DFT results

* CaF2 (Fm-3m): PBEsol (remark: without LO-TO splitting) highest-frequency Γ mode without LO–TO splitting 319 cm-1; vs experiment: highest zone-centre phonon 323 cm⁻¹ (fluorite, single crystal, 300 K, Raman spectroscopy)
* chalcopyrite CuGaS2 (I-42d): SCAN (remark: without LO-TO splitting) highest-frequency Γ mode without LO–TO splitting 362 cm-1; vs experiment: highest zone-centre phonon 372 cm⁻¹ (chalcopyrite, Raman spectroscopy)
* rhombohedral Bi2Te3 (R-3m): PET-OMat, harmonic, on a structure that the potential relaxed and DFT didn't (remark: without LO-TO splitting) highest-frequency Γ mode without LO–TO splitting 131 cm-1; vs experiment: highest zone-centre phonon 134 cm⁻¹ (tetradymite, Raman spectroscopy)
* chalcopyrite AgGaS2 (I-42d): PET-OMAD, harmonic, on a structure that the potential relaxed and DFT didn't (remark: without LO-TO splitting) highest-frequency Γ mode without LO–TO splitting 349 cm-1; vs experiment: highest zone-centre phonon 368.3 cm⁻¹ (E(TO) mode)
* scheelite-type SrMoO4 (I41/a): r2SCAN+D4 (remark: without LO-TO splitting) highest-frequency Γ mode without LO–TO splitting 905 cm-1; vs experiment: highest zone-centre phonon 886 cm⁻¹ (powder, FT-Raman)
* SrFe2As2 (I4/mmm): rVV10 (remark: without LO-TO splitting) highest-frequency Γ mode without LO–TO splitting 273 cm-1; vs experiment: highest zone-centre phonon 264 cm⁻¹ (tetragonal ThCr2Si2 type, 300 K, polarized Raman scattering)
* SbSeI (Pnma): revPBE+D3 (remark: without LO-TO splitting) highest-frequency Γ mode without LO–TO splitting 208 cm-1; vs experiment: SbSeI (Pnma): highest zone-centre phonon 206 cm⁻¹ (film, Raman scattering)
* BiCu3S3 (P2_12_12_1): OFR2 (remark: without LO-TO splitting) highest-frequency Γ mode without LO–TO splitting 353 cm-1; vs experiment: BiCu3S3 (P212121): highest zone-centre phonon 331 cm⁻¹ (film, Raman)
* CoSb3 (Im-3): AM05 (remark: without LO-TO splitting) highest-frequency Γ mode without LO–TO splitting 277 cm-1; vs experiment: highest zone-centre phonon 275 cm⁻¹ (infrared reflectivity)
* LiF (Fm-3m): r2SCAN+D4 (remark: without LO-TO splitting) highest-frequency Γ mode without LO–TO splitting 325 cm-1; vs experiment: highest zone-centre phonon 305.2 cm⁻¹
* zinc-blende MnS: optB88-vdW (remark: without LO-TO splitting) highest-frequency Γ mode without LO–TO splitting 290 cm-1; vs experiment: MnS (rock salt, Fm-3m): highest zone-centre phonon 185 cm⁻¹ (infrared reflectance)
* zinc-blende GaN (F-43m): r2SCAN+D4 (remark: without LO-TO splitting) highest-frequency Γ mode without LO–TO splitting 554 cm-1; vs experiment: highest zone-centre phonon 552 cm⁻¹
* AgGaTe2 (I-42d): r2SCAN+D4 (remark: without LO-TO splitting) highest-frequency Γ mode without LO–TO splitting 204 cm-1
* normal spinel MgAl2O4: LDA (remark: without LO-TO splitting) highest-frequency Γ mode without LO–TO splitting 761 cm-1; vs experiment: highest zone-centre phonon 768 cm⁻¹ (cubic spinel, single crystal, confocal Raman)
* NdVO4 (I4_1/amd): MS2 (remark: without LO-TO splitting) highest-frequency Γ mode without LO–TO splitting 895 cm-1; vs experiment: highest zone-centre phonon 871 cm⁻¹ (Raman)
* ceria (CeO2) (Fm-3m): r2SCAN, harmonic (remark: without LO-TO splitting) highest-frequency Γ mode without LO–TO splitting 435 cm-1; vs experiment: highest zone-centre phonon 462 cm⁻¹ (cubic fluorite, powder, Raman spectroscopy)
* rock-salt KBr (Fm-3m): SCAN (remark: without LO-TO splitting) highest-frequency Γ mode without LO–TO splitting 120 cm-1; vs experiment: KBr (Fm-3m): highest zone-centre phonon 115 cm⁻¹ (film, far-infrared transmission)
* inverse spinel Fe3O4: revPBE (remark: without LO-TO splitting) highest-frequency Γ mode without LO–TO splitting 586 cm-1; vs experiment: highest zone-centre phonon 668 cm⁻¹ (magnetite, single crystal, A1g, highest of the Raman-active modes, polarized Raman)
* double perovskite Ba2MgWO6 (Fm-3m): revTPSS (remark: without LO-TO splitting) highest-frequency Γ mode without LO–TO splitting 802 cm-1; vs experiment: highest zone-centre phonon 812 cm⁻¹ (powder, Raman)
* CdSiP2 (I-42d): vdW-DF3-opt2 (remark: without LO-TO splitting) highest-frequency Γ mode without LO–TO splitting 467 cm-1
* gamma-CuBr (F-43m): PET-MAD, harmonic, on a structure that the potential relaxed and DFT didn't (remark: without LO-TO splitting) highest-frequency Γ mode without LO–TO splitting 136 cm-1; vs experiment: highest zone-centre phonon 138 cm⁻¹ (single crystal, 80 K, Raman)
* Ta4AlC3 (P6_3/mmc): r2SCAN+D3 (remark: without LO-TO splitting) highest-frequency Γ mode without LO–TO splitting 724 cm-1; vs experiment: highest zone-centre phonon 685 cm⁻¹ (α, highest Raman-active mode, E1g, Raman spectroscopy)
* rutile MgF2 (P4_2/mnm): r2SCAN-L (remark: without LO-TO splitting) highest-frequency Γ mode without LO–TO splitting 518 cm-1; vs experiment: highest zone-centre phonon 511.2 cm⁻¹ (rutile, single crystal, 300 K, Raman spectroscopy)
* CoTiO3 (R-3): AM05 (remark: without LO-TO splitting) highest-frequency Γ mode without LO–TO splitting 650 cm-1; vs experiment: highest zone-centre phonon 693 cm⁻¹ (ilmenite, single crystal, 300 K, polarized Raman scattering)